| compound | symmetry | case | functional | remark | result | measured |
|---|---|---|---|---|---|---|
| orthorhombic LiTa2O5 | Pnma, #62 | - | r²SCAN | - | E_f -2.76 eV per atom | - |
| 2H-copper(I) gallium oxide | P6_3/mmc, #194 | - | MACE-MPA-0 (machine-learned potential) | - | average volume per atom 11.5 Å3/atom | CuGaO2 (R-3m): volume 11.32 Å³/atom (diffraction) |
| trigonal Sn2Si3Ge4C | P3m1, #156 | - | GFN1-xTB (tight binding) | - | average volume per atom 22.3 Å3/atom | - |
| orthorhombic TlCdI3 (thallium cadmium triiodide) | Cmcm, #63 | - | PET-MAD-S 1.6 (machine-learned potential) | - | modulus of rigidity (Hill average) 8.54 GPa; E_VRH 22.39 GPa; ν (Hill average) 0.311; longitudinal wave velocity of the polycrystalline aggregate 2.236 km s⁻¹; aggregate shear-wave velocity VS 1.172 km s⁻¹; elastic Debye temperature θD 116.8 K | - |
| ZrCuSi2 | P4/nmm | - | PBE | doubtful: it includes the strain energy of another functional's geometry | E_f -0.52 eV per atom | - |
| tetragonal ScTaGe2Te2 | P4mm, #99 | - | RPBE | - | mean density of states in a window of roughly ±0.2 eV centred on EF 0.265 states/eV per atom | - |
| orthorhombic PtNiGeSi | Pmn2_1, #31 | under +2.25% shear between [100] and [010] | r²SCAN | doubtful: it includes the strain energy of another functional's geometry | E_strain 1.874 meV atom⁻¹ | - |
| L12 Ag3In | - | - | CHGNet 0.3.0 (machine-learned potential) | - | softest optical mode frequency at q = 0 (negative if unstable) 67.03 1/cm | - |
| alpha-LiGaO2 | R-3m | -1.5% uniaxial strain along [0001] | PBEsol | - | average volume per atom 8.8 Å3/atom | unstrained LiGaO2 (Pna21): volume 10.75 Å³/atom (diffraction) |
| rhombohedral Zn2HfSnO6 | R3, #146 | uniaxial strain ∥ [11-20]: +1% | HSE06@PBE | - | computed minimum vertical band gap 4.521 eV | - |
| C (carbon) | - | two-dimensional structure, +3% uniaxial strain along the shortest lattice vector | PBE | - | VBM depth below vacuum 4.54 eV | - |
| infinite-layer CaCoO2 | P4/mmm, #123 | - | vdW-DF-cx | without LO-TO splitting | highest optical phonon frequency at Γ 622 1/cm | - |
| chalcopyrite silver selenogallate | - | - | PBE | - | average volume per atom 25.8 Å3/atom | volume 24.42 Å³/atom (diffraction) |
| rhombohedral Hf2Zr2TiN5 | R-3m, #166 | - | SCAN | - | computed bandgap energy 0.00 eV | - |
| SnCdSTe | R3m | - | PET-OMat-S (machine-learned potential) | - | average volume per atom 27.2 Å3/atom | - |
| AlGaP2 | P3m1 | - | PET-OMat-S (machine-learned potential) | - | E_f -0.52 eV per atom | - |